DFT results

Formula & Symmetry & Case & experiment & Theory & Remark & Result \\
\hline
Y$_{2}$ScGaN$_{4}$ & #166 & - & - & GGA-PBE & - & hole effective mass (harmonic mean over directions) 0.566 m0 \\
YInN2 & Cm & +2.4% biaxial strain in the (010) plane & - & GGA-PBEsol & - & CBM effective mass 0.15 m0 \\
WMoO$_{6}$ & - & sheet & - & GGA-PBE & doubtful & largest O–ligand distance in the first coordination shell 2.072 Å \\
1T-PtSe2 & P-3m1 & -1.5% biaxial strain in the (0001) plane & - & PBE+D3(BJ) & without LO-TO splitting & highest optical phonon frequency at Γ 220 cm-1 \\
MnVC$_{2}$ & #187 & - & - & GGA-PBEsol & - & formation energy from the elements -0.17 eV atom⁻¹ \\
La$_{2}$ScAlO$_{6}$ & #123 & at 4.5 GPa & - & r²SCAN & - & hole effective mass (harmonic mean over directions) 0.748 m0 \\
KAlHf$_{2}$S$_{5}$O & #38 & - & - & SevenNet-l3i5 (machine-learned potential) & - & mean atomic volume 22.9 A^3/atom \\
PbLa$_{2}$Cu$_{2}$O$_{6}$ & #139 & - & - & SevenNet-0 (machine-learned potential) & - & elastic constant C$_{44}$ 17.21 GPa; Poisson's ratio (Voigt–Reuss–Hill average) 0.372; longitudinal sound velocity v$_{l}$ (polycrystalline) 4.770 km s⁻¹; polycrystalline shear wave velocity 2.150 km s⁻¹; Debye temperature from elastic constants 300.8 K \\
Ni$_{3}$GeSi$_{2}$ & #6 & - & - & SevenNet-0 (machine-learned potential) & - & formation energy from the elements -0.37 eV atom⁻¹ \\
SnGeO4 & C2/m & on the lattice of SnSiO4 & - & GGA-PBEsol & - & computed E$_{g}$ 2.31 eV \\
zinc-blende ZnTe & - & +3% biaxial strain in the (001) plane & unstrained ZnTe (F-43m): highest zone-centre phonon = 176.8 cm⁻¹ (inelastic neutron scattering at room temperature) & bond-order (force field) & without LO-TO splitting & highest optical phonon frequency at Γ 237 cm-1 \\
Sc$_{2}$AlN$_{3}$ & #139 & - & - & GGA-PBE & - & mean atomic volume 10.6 A^3/atom \\